First-principles data

With PBE+D3(BJ), we obtain for trigonal ordered SnSSe0.5Te0.5 [P3m1, no. 156] (-1.5% uniaxial deformation along [0001]) a DOS within ~0.4 eV of EF of 0.261 states/eV per atom, a strain-induced change in total energy of 0.603 meV per atom and a σ (uniaxial, tension positive) of -0.462 GPa.
Calculations on spinel LiO4V2 (-3% uniaxial deformation along [001]) with SCAN yield a DOS within ~0.4 eV of EF of 0.290 states/eV per atom, a near-EF spin polarization of 91.34 % and a maximum site-projected spin moment of 1.405 Bohr magnetons.
With DFT-PBE, we obtain for Ga5AlN3Sb3 [Pm] (-1% biaxial strain in the (010) plane) a DOS within ~0.4 eV of EF of 0.131 states/eV per atom.
With DFT-PBE, we obtain for monoclinic hafnium niobium chromium nitride Hf3Nb3CrN7 [Cm, no. 8] (-0.75% (010) biaxial strain) a DOS within ~0.4 eV of EF of 0.311 states/eV per atom.
Calculations on HfZrCrN3 [P3m1] with DFT (r2SCAN) yield a DOS within ~0.4 eV of EF of 0.263 states/eV per atom and a maximum site-projected spin moment of 2.243 Bohr magnetons.
With GFN1-xTB (tight binding), we obtain for monoclinic CGe5Si5Sn [Pm, no. 6] (ε = +2% along [100], all other strain components zero) a DOS within ~0.4 eV of EF of 0.150 states/eV per atom, a strain-induced change in total energy of 3.123 meV per atom and a σ (uniaxial, tension positive) of 2.263 GPa.
With DFT-PBEsol, we obtain for hexagonal niobium vanadium carbide NbV4C3 [P6_3/mmc, no. 194] (P = 5 GPa) a DOS within ~0.4 eV of EF of 0.595 states/eV per atom.
With LAK, we obtain for Ir2Ni6GeSi7 [Pm] a DOS within ~0.4 eV of EF of 0.249 states/eV per atom.
Calculations on LiMg14Hf [Amm2] with LAK yield a DOS within ~0.4 eV of EF of 0.427 states/eV per atom.
With DFT-PBEsol, we obtain for tetragonal B2Fe5P [I4/mcm, no. 140] (+3% (001) biaxial strain) a DOS within ~0.4 eV of EF of 0.945 states/eV per atom, a near-EF spin polarization of -40.70 %, a maximum site-projected spin moment of 1.946 Bohr magnetons and an average in-plane stress (σxx + σyy)/2 (tensile > 0) of 8.355 GPa. Experimentally, unstrained B2Fe5P (tetragonal, I4/mcm) has an ordered moment of 1.73 μB (for Fe, magnetization).
Calculations on Co6ZrSiGe5 [P-6m2] (+0.5% uniaxial strain along [1-100]) with DFT-PBEsol yield a DOS within ~0.4 eV of EF of 0.716 states/eV per atom, a strain-induced change in total energy of 0.242 meV per atom and a σ (uniaxial, tension positive) of 1.419 GPa.
With DFT (LDA), we obtain for monoclinic Mo3NbSe2Te6 [Cm, no. 8] (remark: doubtful) a DOS within ~0.4 eV of EF of 0.330 states/eV per atom.
Calculations on ZrP2 [Pnma] (-0.5% uniaxial strain along [010]) with DFT-PBEsol (remark: doubtful: the average over energy may be far from the value at the Fermi level itself, and can even change the other way) yield a DOS within ~0.4 eV of EF of 0.185 states/eV per atom.
Calculations on hexagonal tantalum molybdenum sulfide TaMo3S8 [P-6m2, no. 187] (biaxially strained by +3% in the (0001) plane, cell otherwise fixed) with DFT (r2SCAN) yield a DOS within ~0.4 eV of EF of 0.172 states/eV per atom.
With DFT (r2SCAN), we obtain for rhombohedral tantalum niobium nitride Ta5NbN6 [R3, no. 146] (P = 12 GPa) a DOS within ~0.4 eV of EF of 0.205 states/eV per atom.
With PBE+D3(BJ), we obtain for hexagonal tungsten tantalum rhenium sulfide W2TaReS8 [P-6m2, no. 187] a DOS within ~0.4 eV of EF of 0.365 states/eV per atom, a near-EF spin polarization of 13.17 % and a maximum site-projected spin moment of 0.389 Bohr magnetons.
With DFT-PBEsol, we obtain for monoclinic hafnium ruthenium titanium oxide HfRuTi2O8 [P2, no. 3] (at the lattice parameters of HfZrTi2O8) (remark: doubtful) a DOS within ~0.4 eV of EF of 0.300 states/eV per atom.
With DFT-PBEsol, we obtain for monoclinic tantalum molybdenum carbide Ta5MoC6 [C2/m, no. 12] (P = 10 GPa) a DOS within ~0.4 eV of EF of 0.333 states/eV per atom.
With DFT (LDA), we obtain for tetragonal Tl-Bi compound Tl5Bi3 [I4/mcm, no. 140] (+1.5% uniaxial deformation along [100]) a DOS within ~0.4 eV of EF of 0.521 states/eV per atom, a strain-induced change in total energy of 0.462 meV per atom and a σ (uniaxial, tension positive) of 0.285 GPa.
Calculations on orthorhombic lutetium ruthenium silicide Lu2Ru3Si5 [Ibam, no. 72] (at the lattice parameters of Lu2Co3Si5) with DFT-PBE yield a DOS within ~0.4 eV of EF of 0.324 states/eV per atom.
Calculations on tetragonal Lu-Cr-Al compound LuCr4Al8 [I4/mmm, no. 139] (P = 4 GPa) with DFT-PBEsol yield a DOS within ~0.4 eV of EF of 0.737 states/eV per atom.
With DFT-PBE, we obtain for monoclinic ordered Mg0.5Cd0.5Co2O3 [Cm, no. 8] (remark: not the ground state) a DOS within ~0.4 eV of EF of 0.392 states/eV per atom, a near-EF spin polarization of -88.45 % and a maximum site-projected spin moment of 2.532 Bohr magnetons.
With DFT (r2SCAN), we obtain for Ni [Fm-3m] (spins ferromagnetic) a DOS within ~0.4 eV of EF of 1.287 states/eV per atom, a near-EF spin polarization of -78.14 % and a maximum site-projected spin moment of 0.748 Bohr magnetons. When Ni (fcc, Fm-3m) is measured, the ordered moment is 0.6 μB (for Ni, 0 K, neutron diffraction).
With DFT-PBEsol, we obtain for rhombohedral V-Al compound VAl5 [R-3c, no. 167] (+1% (0001) biaxial strain) a DOS within ~0.4 eV of EF of 0.383 states/eV per atom.